DFT results

Q: What does MS-PBEl give for Ag$_{2}$AsOF$_{5}$ (Imm2, orthorhombic)?
A: The formation energy is -1.35 eV/atom.

Q: What does MACE-MPA-0 (machine-learned potential) give for Mn$_{4}$CoNi$_{15}$ (P4/mmm, tetragonal)?
A: The formation energy is -0.10 eV/atom.

Task: estimate the SCAN result for Ti$_{2}$Co$_{4}$ZnAl (P4/mmm, tetragonal) (remark: doubtful: it includes the strain energy of another functional's geometry).
Answer: formation energy -0.42 eV/atom

Task: estimate the vdW-DF3-opt1 result for Ge$_{3}$Pb$_{5}$ (Fmm2, orthorhombic) (remark: doubtful: it includes the strain energy of another functional's geometry).
Answer: formation energy 0.30 eV/atom

Experiment gives VAl3 (I4/mmm) a formation enthalpy of -111 kJ/mol (at 298 K, by calorimetry).
Q: What does PET-OMat-S (machine-learned potential) give for D022 vanadium trialuminide (I4/mmm, tetragonal)?
A: The formation energy is -0.28 eV/atom.

Task: estimate the PET-OMat-S (machine-learned potential) result for Ge$_{4}$SiC$_{5}$ (R3m, rhombohedral) (remark: doubtful: it includes the strain energy of another functional's geometry).
Answer: formation energy 0.78 eV/atom

Task: estimate the PET-OMat-S+D3(BJ) (machine-learned potential) result for CsGeBiI$_{6}$ (P312, trigonal) (remark: doubtful: it relaxed to a cell whose proportions differ from the given one's by over 8%).
Answer: formation energy -0.94 eV/atom

Q: What does r²SCAN give for Sc$_{2}$STe$_{2}$ (R-3m, rhombohedral) (remark: doubtful: it includes the strain energy of another functional's geometry)?
A: The formation energy is -1.60 eV/atom.

Task: estimate the SevenNet-0 (machine-learned potential) result for Y$_{2}$TaN$_{3}$O (Immm, orthorhombic).
Answer: formation energy -1.76 eV/atom

Q: What does PET-OMat-S (machine-learned potential) give for Ni$_{3}$Ir$_{2}$Co$_{5}$ (P3m1, trigonal)?
A: The formation energy is 0.05 eV/atom.

Q: What does GGA-PBEsol give for YIr$_{2}$P$_{2}$ (P4/nmm, tetragonal)?
A: The formation energy is -1.06 eV/atom.

Task: estimate the LAK result for Ca$_{3}$Ag$_{3}$As$_{2}$Sb (P-62m, hexagonal) (remark: doubtful: it includes the strain energy of another functional's geometry).
Answer: formation energy -0.75 eV/atom

Q: What does WC give for NbAg$_{2}$ (Immm, orthorhombic)?
A: The formation energy is 0.26 eV/atom.

Task: estimate the r2SCAN-L result for NbCo$_{3}$Al$_{2}$ (P4/mmm, tetragonal) (remark: doubtful: it includes the strain energy of another functional's geometry).
Answer: formation energy -0.43 eV/atom

Task: estimate the HSE result for Au2CdSiSeTe3 (P1) (remark: doubtful: it includes the strain energy of another functional's geometry).
Answer: formation energy -0.16 eV/atom

Task: estimate the r²SCAN result for Sc3O (R-3c).
Answer: formation energy -1.59 eV/atom